Compound & Symmetry & Case & Functional & Remark & Calculated minimum direct energy gap [eV] & measured \\
\hline
Ba2PdPH & P21/m, monoclinic & (010) face, 8.8 Å slab & N12-SX & - & 1.585 & - \\
Pb2CdSTe2 & P-3m1, trigonal & (11-20) face, 13.0 Å slab & HISS+SOC & doubtful: the cells may differ in a second way, such as a distortion that only some of them made, so their differences needn't come from the stated change & 1.684 & - \\
RbScGeCl6 & P312, trigonal & (11-20) face, 6.7 Å slab & HSE06 hybrid DFT & - & 4.786 & - \\
Pb4AsI5 & C2/m & (100) surface, 9.6 Å film & HISS+SOC & - & 0.980 & - \\
K2SCl6 & C2/m & - & r²SCAN+D3(BJ) & - & 2.450 & - \\
ZrSn2S6 & P-31m & sheet, 2 layers & HSE06+D3 & - & 1.880 & - \\
ZnPbF6 & R-3, rhombohedral & - & HISS+SOC & - & 4.987 & - \\
Li4CuNBr2 & Immm, orthorhombic & - & HISS+SOC & - & 2.762 & - \\
Pb3SeTe2 & Pmmn & (100) surface, 8.9 Å film & HSE06 hybrid DFT & - & 1.450 & - \\
cesium hydride & P63/mmc, hexagonal & - & SCAN+rVV10 & - & 2.483 & CsH (Fm-3m): band gap 4.4 eV (at zero pressure) \\
Tl2SeI4 & I4/mmm, tetragonal & - & DFT-LDA & - & 1.346 & - \\
HfTeSe4 & P2/m, monoclinic & isolated sheet, 1 monolayer & DFT-LDA & - & 1.030 & - \\
indium(III) oxide & R-3, rhombohedral & (11-20) face, 11.1 Å slab & r2SCAN meta-GGA & - & 1.454 & bulk In2O3 (cubic bixbyite, Ia-3): band gap 2.9 eV \\
YHBrI & P-3m1, trigonal & - & HSE06+D3 & - & 4.282 & - \\
KHgTlTe & F-43m, cubic & (110) face, 8.5 Å slab & HSE06 hybrid DFT & doubtful: the cells may differ in a second way, such as a distortion that only some of them made, so their differences needn't come from the stated change & 1.408 & - \\
LuSbI6 & C2 & - & r²SCAN+D3(BJ) & - & 2.792 & - \\